Simulation summary

CaZnO2 (space group Pna2_1) / r²SCAN / r2SCAN gap without the coupling 2.72 eV
La5O4(SeO3)2Br3 (space group C2/m) / r²SCAN / r2SCAN gap without the coupling 4.01 eV
Mg3In2Se6 (space group R3) / r²SCAN / r2SCAN gap without the coupling 1.53 eV
SrReO4Cl (space group C2/m) / r²SCAN / r2SCAN gap without the coupling 2.63 eV
Ca3Ta2O8 (space group Cmce) / r²SCAN / r2SCAN gap without the coupling 5.18 eV
Ce(HPO3)2 (space group P-3m1) / r²SCAN / r2SCAN gap without the coupling 1.68 eV
Ca6AsP2Cl3 (space group C2/m) / r²SCAN / r2SCAN gap without the coupling 1.71 eV
LiHg2GaS4 (space group I-42m) / r²SCAN / r2SCAN gap without the coupling 1.39 eV
CsGaSnS4 (space group P2_1/m) / r²SCAN / r2SCAN gap without the coupling 2.25 eV [observed: CsGaSnS4 (β, cubic, Pa-3): band gap = 2.75 eV]
AcO(NO3) (space group Pmmn) / r²SCAN / r2SCAN gap without the coupling 2.85 eV
zinc tetraphosphide (ZnP4) (space group P2_1/c) / r²SCAN / r2SCAN gap without the coupling 0.29 eV
C15H14O4 (space group P-1) / r²SCAN / r2SCAN gap without the coupling 3.29 eV
Cs2Rb2Sb2O5 (space group Cm) / r²SCAN / r2SCAN gap without the coupling 3.20 eV
lutetium(III) iodide (LuI3) (space group R-3) / r²SCAN / r2SCAN gap without the coupling 3.32 eV [observed: band gap = 4.2 eV]
Y7RhBr12 (space group R-3) / r²SCAN / r2SCAN gap without the coupling 0.18 eV
LiAlTeSe (space group Cc) / r²SCAN / r2SCAN gap without the coupling 2.92 eV
Li2SrCeF8 (space group I-4) / r²SCAN / r2SCAN gap without the coupling 3.03 eV
ZnSiAsP (space group I2_12_12_1) / r²SCAN / r2SCAN gap without the coupling 1.41 eV
C8H14Cl2N2O2Pd (space group P-1) / r²SCAN / r2SCAN gap without the coupling 2.69 eV
SrPtUO6 (space group P-31c) / r²SCAN / r2SCAN gap without the coupling 1.43 eV
bismuth(III) oxide (Bi2O3) (space group Pm) / r²SCAN / r2SCAN gap without the coupling 2.15 eV [observed: Bi2O3 (P21/c): band gap = 2.8 eV (approximate)]
C15H18F2O4 (space group P2_1) / r²SCAN / r2SCAN gap without the coupling 4.69 eV
KAuSe (space group Cmcm) / r²SCAN / r2SCAN gap without the coupling 2.23 eV
Ag2SnTeO6 (space group C2/m) / r²SCAN / r2SCAN gap without the coupling 0.09 eV
Bi2Ti3(PO4)6 (space group R3) / r²SCAN / r2SCAN gap without the coupling 2.99 eV
RbSc(SeO3)2 (space group P6_3mc) / r²SCAN / r2SCAN gap without the coupling 4.72 eV [observed: optical gap = 4.9 eV (298 K, UV-vis diffuse reflectance)]
Na2TlInSe4 (space group I-4) / r²SCAN / r2SCAN gap without the coupling 1.41 eV
C5H17N2NaO11P2 (space group P-1) / r²SCAN / r2SCAN gap without the coupling 4.66 eV
Sr3Si8P14 (space group P21/c) / r²SCAN / r2SCAN gap without the coupling 1.17 eV
C4H8N6O2 (space group P2_1/c) / r²SCAN / r2SCAN gap without the coupling 4.68 eV
CsKCl2F2 (space group I4mm) / r²SCAN / r2SCAN gap without the coupling 3.21 eV
zircon-type lutetium orthophosphate / r²SCAN / r2SCAN gap without the coupling 6.87 eV [observed: optical gap = 8.6 eV (host exciton creation energy)]